When NbTi3Si3Ge (Pm, monoclinic) is calculated with PBEsol (remark: without LO-TO splitting), the highest zone-center phonon frequency is 398 cm⁻¹.

When YRu3Al2 (P6/mmm, hexagonal) is calculated with revPBE, the calculated band gap is 0.00 eV.

Measurements on unstrained Cs2AgBiCl6 (Fm-3m) find a volume of 31.43 Å³/atom (293 K, diffraction). We ran LDA on Cs2AgBiCl6 double perovskite (Fm-3m) (-1.2% biaxial strain in the (111) plane) and found that its volume is 28.9 Å³ per atom.

We ran PBEsol on Cs4TiGeCl12 (R-3m, rhombohedral) and found that its volume is 29.5 Å³ per atom.

We ran PBEsol on CaGaScN2 (R3m, rhombohedral) and found that its formation energy is -1.13 eV per atom.

When Ca3CTe (Pm-3m, cubic) is calculated with PBEsol (remark: without LO-TO splitting), the highest zone-center phonon frequency is 356 cm⁻¹.

When LiAg3Cl4 (P-43m, cubic) is calculated with GFN1-xTB (tight binding), the bulk modulus is 38 GPa.

When SnGeO4 (P321) (at 0.5 GPa) is calculated with HSE06@PBE, the calculated smallest direct gap is 3.985 eV.